First-principles data

Q: What does DFT-PBEsol give for rhombohedral SnPb4S2Te3 (R-3m, no. 166) (remark: without LO-TO splitting)?
A: The ω_max(Γ) is 205 1/cm.

Q: What does DFT-PBE give for orthorhombic TiTa2Ge2Si4 (C222, no. 21)?
A: The DOS near EF (about ±0.2 eV) is 0.252 states/eV per atom.

Task: estimate the PBE0@PBE result for an ultrathin sheet of α-PbO (P4/nmm, no. 129) (1-layer).
Answer: theoretical energy band gap 4.3 eV
In the lab, PbO (P4/nmm) shows a band gap of 1.94 eV (an indirect gap, at 300 K, by optical absorption, on a single crystal).

Q: What does DFT-PBE give for a (100)-oriented orthorhombic PtTaSi2 surface (Pmn2_1, no. 31) (7.0 Å slab)?
A: The VBM depth below vacuum is 4.6 eV.

Task: estimate the r2SCAN+D3(BJ) result for an ultrathin sheet of Bi6Te5SSe3 (remark: doubtful).
Answer: VBM depth below vacuum 6.2 eV

Task: estimate the DFT-PBEsol result for orthorhombic VWNb2O8 (Cmm2, no. 35) (remark: not the ground state).
Answer: incompressibility 255 GPa

Q: What does DFT-PBEsol give for orthorhombic ZnCuO2 (Pmma, no. 51)?
A: The formation energy is -0.7 eV per atom.

Task: estimate the rSCAN result for Si_N in rhombohedral BAlNP (R3m, no. 160) (substitution level 1/7).
Answer: theoretical maximum gap around the Fermi energy 1.195 eV and theoretical energy separation between the highest filled and lowest empty states 0.000 eV

Q: What does PET-OMat-S (machine-learned potential) give for a (001)-oriented orthorhombic Ag3Au surface (Pmmn, no. 59) (14.9 Å slab)?
A: The specific surface energy is 0.7 J m⁻².

Task: estimate the SevenNet-l3i5 (machine-learned potential) result for a (110)-oriented cubic ZnGd surface (Pm-3m, no. 221) (5.0 Å slab).
Answer: specific surface energy 0.6 J m⁻²

Task: estimate the DFT-PBEsol result for Cd substituting for In in a sheet of InGaSe2 (25% Cd) (remark: doubtful: the moment doesn't fit the electron count, so bands are partly filled on this k-mesh).
Answer: net magnetic moment of the simulation cell (spin only) 0.875 μ_B and largest atomic spin magnetic moment 0.091 μ_B

Task: estimate the PET-OMAD-S (machine-learned potential) result for a (100)-oriented tetragonal InAg2N2I surface (I-4m2, no. 119) (8.5 Å slab).
Answer: specific surface energy 0.6 J m⁻²

Task: estimate the WC result for trigonal In2PSb (P3m1, no. 156) (remark: doubtful: it includes the strain energy of another functional's geometry).
Answer: formation energy -0.1 eV per atom

Task: estimate the DFT-PBEsol result for a (010)-oriented orthorhombic Mo2TaTi surface (Imm2, no. 44) (4.4 Å slab).
Answer: DOS near EF (about ±0.2 eV) 1.361 states/eV per atom

Q: What does rev-vdW-DF2 give for neutral Va_Te (next to 3 As and 3 Ge) in trigonal Ge2SbAsTe5 (P3m1, no. 156) (36-site supercell)?
A: The average outward relaxation of the first-neighbor shell around the defect is -0.035 Å and the maximum host-atom displacement is 0.199 Å.

Q: What does GLLB-SC give for monoclinic Cd4S2TeSe (Pm, no. 6)?
A: The electron band mass is 0.12 m₀.

Q: What does DFT-PBEsol give for tetragonal Al5Ni4Co (P4/mmm, no. 123)?
A: The formation energy is -0.7 eV per atom.

Q: What does DFT-r2SCAN give for a (110)-oriented antifluorite Na2Se surface (9.7 Å slab)?
A: The VBM depth below vacuum is 4.8 eV.

Task: estimate the r2SCAN+rVV10 result for monoclinic Pb7S6Se (C2/m, no. 12).
Answer: cell volume per atom 27 Å^3/atom

Task: estimate the DFT-PBE result for a (110)-oriented bcc Fe surface (Im-3m, no. 229) (8.0 Å slab).
Answer: net spin moment 2.5 μB per atom

Task: estimate the PBE+D3(BJ) result for a (001)-oriented monoclinic ZnHg2Be surface (P2_1, no. 4) (18.8 Å slab).
Answer: DOS near EF (about ±0.2 eV) 0.302 states/eV per atom

Task: estimate the DFT (LDA) result for P_Si (next to 2 Ge and 2 Si) in tetragonal SiGe (I-4m2, no. 119) (substitution level 1/15).
Answer: energy of substitution 0.3 eV

Task: estimate the DFT (LDA) result for a neutral Ge-on-Si antisite in GeSiN2O (Cc) (30-atom cell, from the pure elements).
Answer: ΔEf 2.9 eV

Q: What does DFT-PBE give for a sheet of TaMoS4 (Pmmn) (1 layer)?
A: The DOS near EF (about ±0.2 eV) is 0.442 states/eV per atom.

Task: estimate the DFT-PBEsol result for a (11-20) slab of CrB2 (roughly 7 Å in thickness, outermost Cr sites occupied by Mo).
Answer: net spin moment 0.1 μB per atom

Q: What does vdW-DF-cx give for PdNi5 (P2/m)?
A: The DOS near EF (about ±0.2 eV) is 1.653 states/eV per atom, the spin polarization around the Fermi energy is -79.16 % and the largest atomic spin magnetic moment is 0.685 μ_B.

Task: estimate the DFT-r2SCAN result for neutral Va_P (site 2 of 2) in trigonal Al6P5N (P31m, no. 157) (36-site supercell).
Answer: average outward relaxation of the first-neighbor shell around the defect -0.143 Å and maximum host-atom displacement 0.530 Å

Q: What does MACE-MPA-0 (machine-learned potential) give for C_N (next to 2 Nb and 4 Ta) in orthorhombic NbTa2N3 (Amm2, no. 38) (substitution level 1/15)?
A: The energy of substitution is 1.9 eV.

Q: What does PW91 give for Al_Sn in tetragonal SnZnCu2S4 (I-4, no. 82) (substitution level 1/4)?
A: The theoretical maximum gap around the Fermi energy is 0.561 eV and the theoretical energy separation between the highest filled and lowest empty states is 0.000 eV.

Task: estimate the PET-MAD-S 1.6 (machine-learned potential) result for rhombohedral Cu2PBr (R3m, no. 160) (remark: without LO-TO splitting).
Answer: ω_max(Γ) 374 1/cm

Task: estimate the DFT-PBEsol result for a (100)-oriented orthorhombic CoIr2 surface (Immm, no. 71) (5.3 Å slab).
Answer: workfunction 5.0 eV

Q: What does LAK give for a neutral Si vacancy in Pd6GeSi2 (P31m) (27-atom cell)?
A: The DOS near EF (about ±0.4 eV) is 0.319 states/eV per atom.